Q: What does r2SCAN meta-GGA give for ScNb2C3 in P-3m1?
A: The density ρ is 6.37 g/cm^3, the signed distance to the hull of all other phases (positive above) is 7 meV/atom, the E_coh per atom is 7.35 eV/atom and the total density of states (TDOS) at EF is 0.27 per eV per atom.

Q: What does HSEsol give for hexagonal KO2Ta in P63/mmc, #194?
A: The computed minimum direct band gap is 1.98 eV, the computed Eg (with SOC) is 1.98 eV, the density ρ is 8.60 g/cm^3 and the signed distance to the hull of all other phases (positive above) is 110 meV/atom.

In experiments on BN (hexagonal (h-BN), P63/mmc), the smallest direct gap is 6.45 eV (film, doped, 300 K, photocurrent excitation spectroscopy).
Task: estimate the HSE06 hybrid DFT result for hexagonal BN.
Answer: computed minimum direct band gap 6.06 eV

Task: estimate the HSE06 hybrid DFT result for cubic AsTc in P213, #198.
Answer: computed minimum direct band gap 1.50 eV and computed Eg (with SOC) 1.27 eV

Q: What does HSE06 hybrid DFT give for monoclinic Hf2N2Te in P21/m, #11?
A: The computed minimum direct band gap is 2.25 eV and the computed Eg (with SOC) is 1.55 eV.

As measured, GaTe (layered, C2/m) has a band gap of 1.8 eV (0 K).
Q: What does HSE06 hybrid DFT give for rhombohedral GaTe in R-3m, #166?
A: The computed VBM–CBM gap is 0.80 eV.

Q: What does r2SCAN meta-GGA give for orthorhombic CaO6Sc4 in Cmcm, #63?
A: The density ρ is 4.11 g/cm^3, the signed distance to the hull of all other phases (positive above) is 50 meV/atom, the E_coh per atom is 6.67 eV/atom and the total density of states (TDOS) at EF is 0.32 per eV per atom.

Q: What does the study of a defect in HSE06 (with r²SCAN's lattice and size correction) give for the point defect H_i in orthorhombic BaNb2O4 in Pbcm, #57?
A: The HSE06 formation energy of H_i⁺ at the VBM (H2 gas reference) is 1.68 eV.

Task: estimate the r2SCAN meta-GGA result for the (001) surface of ZnGa5ZrN7 in P21.
Answer: surface energy per unit area 1.60 J m-2

Task: estimate the HSE06 hybrid DFT result for triclinic La2Mo6S9 in P-1, #2.
Answer: computed VBM–CBM gap 1.75 eV

Experimentally, NbO2 (I41/a) has a formation enthalpy of -795.91 kJ/mol, or -2.7497 eV/atom (298 K).
Q: What does r2SCAN meta-GGA give for orthorhombic NbO2 in Pna21, #33?
A: The formation energy is -2.78 eV/atom.

Task: estimate the r2SCAN meta-GGA result for Zn2SeS in P-4m2.
Answer: formation energy -0.91 eV/atom

Task: estimate the r2SCAN meta-GGA result for tetragonal Al2BeO7Y2 in P-421m, #113.
Answer: G-modulus 72 GPa and modulus of elasticity in tension 184 GPa

Q: What does HSE06 hybrid DFT give for rhombohedral O2ScTl in R-3m, #166?
A: The volume per atom is 14.6 Å³ per atom.

Q: What does r2SCAN meta-GGA give for the orthorhombic HfN3Ti2 (150) surface in Immm, #71?
A: The work function φ is 2.59 eV.

Q: What does r2SCAN meta-GGA give for orthorhombic BaO3Th in Pnma, #62?
A: The magnetization M is 0.00 μB/atom.

Q: What does r2SCAN meta-GGA give for a neutral Zn vacancy in Sr5Pt2Zn5 in C2/m?
A: The vacancy-induced change in total magnetic moment is 0.00 μ_B.

Task: estimate the HSE06 hybrid DFT result for monoclinic AuCuO4Sr in C2/c, #15.
Answer: computed VBM–CBM gap 2.34 eV

Q: What does r²SCAN+rVV10 give for the rhombohedral CdFHO (11-20) surface in R3m, #160?
A: The surface energy per unit area is 0.77 J m-2.

Q: What does r2SCAN meta-GGA give for monoclinic B5CaO10Tl in P21/c, #14?
A: The magnetization M is 0.00 μB/atom.

Q: What does band alignment in G0W0 (on r²SCAN's bands) give for the trigonal BaK2O2 (0001) surface in P-3m1, #164?
A: The E_vac − E_VBM (G0W0, lowest-energy surface) is 2.69 eV and the electron affinity from one-shot GW is -1.52 eV.

Q: What does r2SCAN meta-GGA give for monoclinic Na2NiO4Zn in P2/c, #13?
A: The computed VBM–CBM gap is 1.18 eV.

Q: What does HSE06 hybrid DFT give for monoclinic Au15Cu2In2Nb in C2/m, #12?
A: The magnetization M is 0.00 μB/atom.

Task: estimate the r2SCAN meta-GGA result for monoclinic CuLa2NbO6 in P21/c, #14.
Answer: density ρ 6.44 g/cm^3, signed distance to the hull of all other phases (positive above) 94 meV/atom and E_coh per atom 6.50 eV/atom

Task: estimate the the study of a defect (r²SCAN+rVV10, against HSE06's band edges) result for the point defect Si_Ga in monoclinic Ga2Te3 in Cc, #9.
Answer: mid-gap defect formation energy in the most favourable chemical-potential limit 0.85 eV

In the lab, Al2NiO4 (cubic, Fd-3m) shows a formation enthalpy of -1939 kJ/mol, or -2.871 eV/atom (298 K).
Q: What does r²SCAN+U give for triclinic Al2NiO4 in P1, #1?
A: The formation energy is -2.77 eV/atom.

Task: estimate the r²SCAN+rVV10 result for chalcopyrite BeSnAs2 in I-42d.
Answer: bulk elastic modulus 70 GPa

Task: estimate the r2SCAN meta-GGA result for cubic Ga6Na4Pd7 in Im-3m, #229.
Answer: formation energy -0.44 eV/atom

Q: What does r2SCAN meta-GGA give for orthorhombic O20Pb3Sn7 in Cmmm, #65 (remark: no self-trapped carrier was found)?
A: The self-trapping energy of the electron polaron is 0.00 eV.

Task: estimate the learned potential, on a structure that it relaxed and DFT didn't result for the monoclinic Hf9N12Sc (310) surface in P2/m, #10 (slab: large).
Answer: S adsorption energy from a machine-learned potential (geometry optimized with that potential, not DFT) -1.67 eV

Q: What does r²SCAN+rVV10, against HSE06's band edges give for the point defect H_i in orthorhombic AsS6Sb3 in Pmc21, #26?
A: The energy separation between the deepest defect level and the nearest band edge is 0.37 eV, the donor level below the CBM is 0.37 eV, the acceptor transition level relative to the valence band maximum is 1.07 eV and the formation energy of interstitial H⁺ with the Fermi level at the valence band maximum is -0.37 eV.

Q: What does the study of doping limits (r²SCAN, against HSE06's band edges) give for orthorhombic As2Cs2Ge in Ibam, #72?
A: The n-type doping limit below the conduction band minimum is -0.19 eV.